Benchmark for Ba2Cu3O4Br2 (I4/mmm)

Volume
- calculated, r2SCAN+U: 20.65 Å³/atom
- calculated, r2SCAN+rVV10: 20.21 Å³/atom
- calculated, DFT (PBE): 21.41 Å³/atom
- calculated, r2SCAN meta-GGA: 20.68 Å³/atom
- calculated, rev-vdW-DF2: 20.58 Å³/atom
- expt.: 20.31 Å³/atom (diffraction)